Computed values

| formula | space group | system | theory | remark | result | experimental value |
|---|---|---|---|---|---|---|
| Sr2TiRuO6 | I4/m | -0.5% biaxial strain parallel to (001) | PBE | - | atomic volume 12.2 Å³/atom | - |
| potassium dichloroargentate (KAgCl2) | P-3m1 | - | PBEsol | without LO-TO splitting | highest Γ-point phonon frequency 184 cm^-1 | - |
| Hf3SnS8 | - | free-standing 2D crystal | PBEsol | - | conduction band minimum below the vacuum level 6.41 eV | - |
| titanium (Ti) | P6/mmm | - | r²SCAN | doubtful: the average over energy may be far from the value at the Fermi level itself, and can even change the other way | average DOS within approximately ±0.2 eV of the Fermi level 0.803 states/eV per atom | - |
| silver indium telluride (AgInTe2) | R-3m | - | SCAN | - | average DOS within approximately ±0.2 eV of the Fermi level 0.503 states/eV per atom; average band velocity magnitude at EF 6.472 10⁵ m/s | - |
| K2NiF4-type barium orthostannate | - | +3% biaxial strain parallel to (001) | HSE06@PBE | - | calculated VBM–CBM gap 4.11 eV | - |
| Cr2VAs2I2 | C2/m | ε_[001] = +1.6%, uniaxial | MACE-MPA-0 (machine-learned potential) | - | atomic volume 24.4 Å³/atom | - |
| TiTaC2 | Pmmn | ε_[100] = +1.6%, uniaxial | LDA | - | average DOS within approximately ±0.2 eV of the Fermi level 0.306 states/eV per atom | - |
| GeSiO4 | Cmmm | (001) in-plane biaxial strain of +3%, no out-of-plane cell relaxation | GW (G0W0@PBEsol) | - | calculated smallest valence-to-conduction band gap at the same k-point 4.775 eV | - |
| SrPdO2 | P4/mmm | - | PBEsol | - | unit cell dimension a 4.044 Å; c-axis length 3.390 Å; ρ 6.772 g/cm^3; avg. NN distance rNN 2.176 Å; minimum first-shell distance around O 2.022 Å; distance from oxygen to the furthest atom in its first coordination sphere 2.022 Å | - |
| Fe3CoPt3Ni5 | Pmm2 | +1% biaxial strain parallel to (001) | PBE | - | net magnetization 1.24 μ_B/atom | - |
| Ti2P4Se | P-6m2 | - | LDA | - | atomic volume 21.6 Å³/atom | - |
| HfTeF2 | P4/mmm | -2% biaxial strain parallel to (001) | PET-MAD-S 1.6 (machine-learned potential) | - | wavenumber of the lowest-lying optical phonon at the Brillouin zone centre (negative if imaginary) -45.21 cm^-1 | - |
| PbSnHfTiO6 | F-43m | - | PBEsol | - | conduction-band effective mass 0.25 mₑ | - |
| Mg4ZnCdO6 | Pm | +1% biaxial strain parallel to (001) | PBE0 | - | calculated VBM–CBM gap 4.77 eV | - |
| niobium(IV) carbide (NbC) | P-6m2 | - | PBE | - | atomic volume 11.6 Å³/atom | NbC (Fm-3m): volume = 11.16 Å³/atom (diffraction) |
| WMoS2Se2 | Pm | +2% biaxial strain parallel to (001) | r²SCAN+D3(BJ) | - | unit cell dimension a 5.710 Å; b 3.299 Å; c-axis length 12.65 Å; ρ 6.995 g/cm^3; avg. NN distance rNN 2.456 Å; minimum first-shell distance around Mo 2.420 Å | - |
| HfZrSi2O8 | Immm | - | RPBE | - | conduction-band effective mass 0.52 mₑ | - |
| Cs2Rb2Cr2O5 | C2/c | - | PBE+U | - | atomic volume 22.5 Å³/atom | - |
| lanthanum manganite (LaMnO3) | Pnma | +1.6% biaxial strain parallel to (001) | r²SCAN | - | atomic volume 12.2 Å³/atom | unstrained LaMnO3 (Pnma): volume = 12.14 Å³/atom (diffraction) |
| hafnium orthosilicate (HfSiO4) | F-43m | - | PBE | - | E_form -3.09 eV atom⁻¹ | HfSiO4 (hafnon (zircon structure), I41/amd): formation enthalpy = -2050.6 kJ/mol, or -3.5422 eV/atom (298 K, drop solution calorimetry) |
| K3As5O9 | P31m | - | r²SCAN | - | wavenumber of the lowest-lying optical phonon at the Brillouin zone centre (negative if imaginary) 13.11 cm^-1 | - |
| Al2CTe | R3m | ε_[1-100] = -2%, uniaxial | SevenNet-l3i5 (machine-learned potential) | - | atomic volume 18.4 Å³/atom | - |
| Cd2SSe | R3m | +1% biaxial strain in the (0001) plane | PBEsol | - | conduction-band effective mass 0.07 mₑ | - |